Calculated properties

compound; symmetry; case; experiment; method; remark; result
RuBaAs; P4/nmm, #129; -2% (001) biaxial strain; -; r2SCAN; -; "density of states within about 0.2 eV of the Fermi level 0.624 states/eV per atom; energy relative to the unstrained cell 8.641 meV/atom; mean in-plane stress, positive in tension -2.375 GPa"
RuLiO3; Pmmm; -; -; LDA; -; density of states within about 0.2 eV of the Fermi level 0.693 states/eV per atom
Nb2Ta2CN; Pm, #6; in the unit cell of Ta2V2CN; -; SCAN; -; density of states within about 0.2 eV of the Fermi level 0.341 states/eV per atom
Ni2BaP2; I4/mmm, #139; -; -; optPBE-vdW; -; density of states within about 0.2 eV of the Fermi level 0.752 states/eV per atom
Mo2Si2C; P63/mmc; -; -; rev-vdW-DF2; -; density of states within about 0.2 eV of the Fermi level 0.464 states/eV per atom
NaO3; P21, #4; -; -; AM05; -; density of states within about 0.2 eV of the Fermi level 1.183 states/eV per atom
Nb2W3Ta2; R-3m, #166; -; -; HSE06; -; density of states within about 0.2 eV of the Fermi level 0.715 states/eV per atom
AlRh2Nb; P4/mmm, #123; in the unit cell of MoRh2Al; -; HSE06; -; "density of states within about 0.2 eV of the Fermi level 0.391 states/eV per atom; mean Fermi velocity 7.678 10⁵ m/s"
Si3C; P-3m1, #164; uniaxial strain ∥ [11-20]: +3%; -; HSE06; -; "density of states within about 0.2 eV of the Fermi level 0.099 states/eV per atom; energy relative to the unstrained cell 6.737 meV/atom; uniaxial stress, positive in tension 5.183 GPa"
Ga3BiSe6; Pm, #6; -; -; rVV10; -; density of states within about 0.2 eV of the Fermi level 0.118 states/eV per atom
Hf3Ni2Cu; P4/mmm; -; -; PBEsol; -; "density of states within about 0.2 eV of the Fermi level 0.986 states/eV per atom; shear modulus (Hill average) 39.99 GPa; Young's modulus (Hill average) 110.6 GPa; elastic constant C11 201.2 GPa; elastic constant C12 135.4 GPa; elastic constant C13 136.5 GPa"
InAg2Ta; P4mm, #99; in the unit cell of ZrAg2In; -; r2SCAN; -; "density of states within about 0.2 eV of the Fermi level 0.468 states/eV per atom; mean Fermi velocity 5.484 10⁵ m/s; Drude plasma energy (mean over directions) 4.579 eV; Drude plasma energy (in the basal plane) 4.784 eV; Drude plasma energy (along c) 4.137 eV; resistivity times mean free path, ρλ (mean over directions) 13.96 10⁻¹⁶ Ω m²"
ordered CdS0.5Te0.5; R-3m, #166; P = 2 GPa; -; rVV10; -; "density of states within about 0.2 eV of the Fermi level 0.268 states/eV per atom; mean Fermi velocity 5.060 10⁵ m/s"
CSi2Ge2; Cm, #8; -; -; HSE06; -; density of states within about 0.2 eV of the Fermi level 0.022 states/eV per atom
Mn3Ga2Al; Cmmm; +4.5% shear strain between [010] and [001]; -; r2SCAN+rVV10; -; "density of states within about 0.2 eV of the Fermi level 0.444 states/eV per atom; spin polarisation near the Fermi level -35.46 %; largest spin moment on one atom 2.959 μB; energy relative to the unstrained cell 8.597 meV/atom; shear stress 4.644 GPa"
NbY3N4; Cmmm, #65; -; -; vdW-DF3-opt1; -; density of states within about 0.2 eV of the Fermi level 0.247 states/eV per atom
CoTa2; I4/mcm, #140; +2% (110) biaxial strain; -; PBEsol; doubtful: the average over energy may be far from the value at the Fermi level itself, and can even change the other way; density of states within about 0.2 eV of the Fermi level 0.861 states/eV per atom
Al2Pt3Ca; P6/mmm, #191; -; -; WC; -; density of states within about 0.2 eV of the Fermi level 0.258 states/eV per atom
GeSiC; P-3m1, #164; -; -; HSE06; -; density of states within about 0.2 eV of the Fermi level 0.037 states/eV per atom
PdPtTa2; Amm2, #38; -; -; r2SCAN; -; "density of states within about 0.2 eV of the Fermi level 0.964 states/eV per atom; mean Fermi velocity 3.381 10⁵ m/s; Drude plasma energy (mean over directions) 4.706 eV; resistivity times mean free path, ρλ (mean over directions) 8.889 10⁻¹⁶ Ω m²"
CdAu3Y4; P4/mmm, #123; -; -; r2SCAN+SOC; -; density of states within about 0.2 eV of the Fermi level 0.548 states/eV per atom
YV2Ga2; I4/mmm; at 5 GPa; -; r2SCAN; -; density of states within about 0.2 eV of the Fermi level 0.874 states/eV per atom
InCu; P63/mmc, #194; -; -; rMS-RPBEl; -; "density of states within about 0.2 eV of the Fermi level 0.445 states/eV per atom; mean Fermi velocity 10.14 10⁵ m/s"
ordered Si0.5Ge0.25Sn0.25; P3m1, #156; -3% (10-10) biaxial strain; -; PBEsol; -; "density of states within about 0.2 eV of the Fermi level 0.165 states/eV per atom; mean Fermi velocity 4.516 10⁵ m/s; Drude plasma energy (mean over directions) 2.020 eV; resistivity times mean free path, ρλ (mean over directions) 58.43 10⁻¹⁶ Ω m²; energy relative to the unstrained cell 19.63 meV/atom; mean in-plane stress, positive in tension -4.509 GPa"
Cu2C; Fm-3m, #225; -; -; LDA; -; "density of states within about 0.2 eV of the Fermi level 0.475 states/eV per atom; mean Fermi velocity 7.039 10⁵ m/s; shear modulus (Hill average) 75.69 GPa; Young's modulus (Hill average) 203.7 GPa; elastic constant C11 392.4 GPa; elastic constant C12 133.2 GPa"
hexagonal MnPtGa; P63/mmc; -; -; HSE06; -; "density of states within about 0.2 eV of the Fermi level 0.266 states/eV per atom; spin polarisation near the Fermi level -10.06 %; largest spin moment on one atom 4.315 μB"
FeGe2; I4/mcm, #140; +2.4% (110) biaxial strain; unstrained FeGe2 (I4/mcm): ordered moment = 1.2 μB (for Fe); PBEsol; -; "density of states within about 0.2 eV of the Fermi level 0.536 states/eV per atom; spin polarisation near the Fermi level -22.27 %; largest spin moment on one atom 1.242 μB; energy relative to the unstrained cell 14.93 meV/atom; mean in-plane stress, positive in tension 6.788 GPa"
Al3V2; P4/m, #83; in the unit cell of Ti2Al3; -; r2SCAN; -; density of states within about 0.2 eV of the Fermi level 0.687 states/eV per atom
Sn2SiGe2; R3m; at 4 GPa; -; HISS; -; density of states within about 0.2 eV of the Fermi level 0.043 states/eV per atom
TaWMoC3; R3; -; -; r2SCAN+SOC; -; density of states within about 0.2 eV of the Fermi level 0.449 states/eV per atom
MoTaSi2As2; P4mm, #99; -; -; r2SCAN; -; "density of states within about 0.2 eV of the Fermi level 0.335 states/eV per atom; Drude plasma energy (mean over directions) 3.364 eV; Drude plasma energy (in the basal plane) 3.505 eV; Drude plasma energy (along c) 3.061 eV; resistivity times mean free path, ρλ (mean over directions) 21.47 10⁻¹⁶ Ω m²; resistivity times mean free path, ρλ (in the basal plane) 18.98 10⁻¹⁶ Ω m²"
LuTiAl6; P4/mmm; -; -; AM05; -; density of states within about 0.2 eV of the Fermi level 0.357 states/eV per atom